DFT results

AgAuCd2 (Fm-3m)
functional: DFT-PBEsol
electronic DOS in a window of about ±0.2 eV centered on the Fermi energy: 0.246 states/eV per atom
mean magnitude of the group velocity on the Fermi surface: 14.59 10⁵ m/s
VRH shear modulus G: 18.13 GPa
VRH Young's modulus: 51.51 GPa
elastic constant C11: 109.0 GPa
elastic constant C12: 107.3 GPa

B2 RhY (Pm-3m)
functional: DFT (LDA)
electronic DOS in a window of about ±0.2 eV centered on the Fermi energy: 0.525 states/eV per atom
mean magnitude of the group velocity on the Fermi surface: 4.840 10⁵ m/s

LuRu2Si2 (I4/mmm)
functional: optB88-vdW
electronic DOS in a window of about ±0.2 eV centered on the Fermi energy: 0.500 states/eV per atom

Ge2HfNb (P4/mmm)
functional: DFT-PBEsol
electronic DOS in a window of about ±0.2 eV centered on the Fermi energy: 0.600 states/eV per atom
mean magnitude of the group velocity on the Fermi surface: 4.031 10⁵ m/s
VRH shear modulus G: 54.43 GPa
VRH Young's modulus: 144.4 GPa
elastic constant C11: 209.6 GPa
elastic constant C12: 165.3 GPa

alpha-MoB2 (P6/mmm), on the lattice of NbB2
functional: DFT-r2SCAN
electronic DOS in a window of about ±0.2 eV centered on the Fermi energy: 0.512 states/eV per atom
mean magnitude of the group velocity on the Fermi surface: 6.318 10⁵ m/s
VRH shear modulus G: 132.5 GPa
VRH Young's modulus: 337.4 GPa
elastic constant C11: 492.3 GPa
elastic constant C12: 99.30 GPa
measured: unstrained MoB2 (phase not stated): Young's modulus = 569 GPa

epsilon-ZrH2 (I4/mmm), at 15 GPa
functional: DFT-r2SCAN
electronic DOS in a window of about ±0.2 eV centered on the Fermi energy: 0.159 states/eV per atom
mean magnitude of the group velocity on the Fermi surface: 5.246 10⁵ m/s

body-centered cubic lithium
functional: PBE+D3(BJ)
electronic DOS in a window of about ±0.2 eV centered on the Fermi energy: 0.480 states/eV per atom
mean magnitude of the group velocity on the Fermi surface: 8.378 10⁵ m/s
direction-averaged Drude plasma frequency: 6.715 eV
direction-averaged ρλ: 9.442 10⁻¹⁶ Ω m²
measured: plasma energy = 6.4 eV (by fitting optical data)

LiPSn (P4/nmm)
functional: RPBE
electronic DOS in a window of about ±0.2 eV centered on the Fermi energy: 0.447 states/eV per atom

B2 AgSc (Pm-3m)
functional: DFT-r2SCAN
electronic DOS in a window of about ±0.2 eV centered on the Fermi energy: 0.712 states/eV per atom
mean magnitude of the group velocity on the Fermi surface: 5.254 10⁵ m/s
direction-averaged Drude plasma frequency: 5.369 eV
direction-averaged ρλ: 9.927 10⁻¹⁶ Ω m²

CuRh (P-3m1), same cell size and shape as RuRh
functional: WC+SOC
electronic DOS in a window of about ±0.2 eV centered on the Fermi energy: 1.180 states/eV per atom
mean magnitude of the group velocity on the Fermi surface: 3.098 10⁵ m/s

niobium, +1.5% (001) biaxial strain
functional: DFT (LDA)
electronic DOS in a window of about ±0.2 eV centered on the Fermi energy: 1.477 states/eV per atom
mean magnitude of the group velocity on the Fermi surface: 5.659 10⁵ m/s
average in-plane stress (tensile positive): 3.608 GPa

cubic tantalum carbide
functional: DFT-PBEsol
electronic DOS in a window of about ±0.2 eV centered on the Fermi energy: 0.312 states/eV per atom
mean magnitude of the group velocity on the Fermi surface: 9.633 10⁵ m/s
VRH shear modulus G: 229.0 GPa
VRH Young's modulus: 562.9 GPa
elastic constant C11: 775.3 GPa
elastic constant C12: 131.6 GPa
measured: shear modulus = 220 GPa (B1, 300 K), Young's modulus = 560 GPa, C11 = 550 GPa (B1, single crystal, neutron data), C12 = 150 GPa (B1, single crystal, neutron data)

B1 yttrium monosulfide
functional: rev-vdW-DF2
electronic DOS in a window of about ±0.2 eV centered on the Fermi energy: 0.447 states/eV per atom
mean magnitude of the group velocity on the Fermi surface: 8.868 10⁵ m/s

CSnTi2 (P63/mmc), same cell size and shape as Ti2CGe
functional: DFT-PBEsol
electronic DOS in a window of about ±0.2 eV centered on the Fermi energy: 0.377 states/eV per atom

Mo2RuW (Fm-3m)
functional: DFT-r2SCAN
electronic DOS in a window of about ±0.2 eV centered on the Fermi energy: 1.131 states/eV per atom
mean magnitude of the group velocity on the Fermi surface: 4.033 10⁵ m/s
VRH shear modulus G: 103.8 GPa
VRH Young's modulus: 278.3 GPa
elastic constant C11: 405.9 GPa
elastic constant C12: 233.0 GPa

α-Zr (P63/mmc), -1% biaxial strain in the (0001) plane
functional: DFT-r2SCAN
electronic DOS in a window of about ±0.2 eV centered on the Fermi energy: 0.848 states/eV per atom
mean magnitude of the group velocity on the Fermi surface: 3.386 10⁵ m/s
direction-averaged Drude plasma frequency: 3.989 eV
ab-plane unscreened plasma frequency: 3.816 eV
intraband plasma frequency ωp (E ∥ c): 4.314 eV
direction-averaged ρλ: 14.66 10⁻¹⁶ Ω m²

zirconium monosulfide (P4/nmm)
functional: DFT-PBE
electronic DOS in a window of about ±0.2 eV centered on the Fermi energy: 0.698 states/eV per atom

Hf2CP (R3m)
functional: r2SCAN+D3(BJ)-ATM
electronic DOS in a window of about ±0.2 eV centered on the Fermi energy: 0.459 states/eV per atom
mean magnitude of the group velocity on the Fermi surface: 4.086 10⁵ m/s

Al2CuNi (P4/mmm)
functional: DFT-r2SCAN
electronic DOS in a window of about ±0.2 eV centered on the Fermi energy: 0.213 states/eV per atom
mean magnitude of the group velocity on the Fermi surface: 9.603 10⁵ m/s
VRH shear modulus G: 75.68 GPa
VRH Young's modulus: 195.5 GPa
elastic constant C11: 210.1 GPa
elastic constant C12: 129.5 GPa

MoN2W (P-6m2)
functional: DFT (LDA)
electronic DOS in a window of about ±0.2 eV centered on the Fermi energy: 0.513 states/eV per atom
mean magnitude of the group velocity on the Fermi surface: 6.349 10⁵ m/s

AuCu3-type Pt3Y
functional: DFT-PBEsol
electronic DOS in a window of about ±0.2 eV centered on the Fermi energy: 0.712 states/eV per atom
VRH shear modulus G: 87.57 GPa
VRH Young's modulus: 228.7 GPa
elastic constant C11: 283.6 GPa
elastic constant C12: 152.8 GPa
elastic constant C44: 106.5 GPa

silver
functional: DFT-r2SCAN
electronic DOS in a window of about ±0.2 eV centered on the Fermi energy: 0.258 states/eV per atom
mean magnitude of the group velocity on the Fermi surface: 14.71 10⁵ m/s
direction-averaged Drude plasma frequency: 9.343 eV
direction-averaged ρλ: 8.486 10⁻¹⁶ Ω m²
measured: plasma energy = 9.2 eV (Drude plasma energy)

AlB2-type yttrium diboride (P6/mmm)
functional: DFT-PBE
electronic DOS in a window of about ±0.2 eV centered on the Fermi energy: 0.327 states/eV per atom
mean magnitude of the group velocity on the Fermi surface: 6.011 10⁵ m/s

Cu3Au-type HfRh3, -3.6% (001) biaxial strain
functional: PBE+SOC
electronic DOS in a window of about ±0.2 eV centered on the Fermi energy: 0.855 states/eV per atom
mean magnitude of the group velocity on the Fermi surface: 4.471 10⁵ m/s